Cu3AsS4 in Pmn21, Pd substituting for As, 1 in 4 by HSE → computed largest gap near E_F 0.250 eV, computed HOMO-LUMO energy gap ΔE_HL 0.000 eV [experiment: undoped Cu3AsS4 (Pmn21): band gap = 1.24 eV]
NbFeGe (100) surface in Pnma, 12.5 Å thin film by r²SCAN → workfunction 4.94 eV
Ba2AlGa3Se8 in Pm by AM05 → electron effective mass m* 0.42 m0
Sc5CN4 (100) surface in I4/m, 10.7 Å thin film by optB88-vdW → workfunction 3.99 eV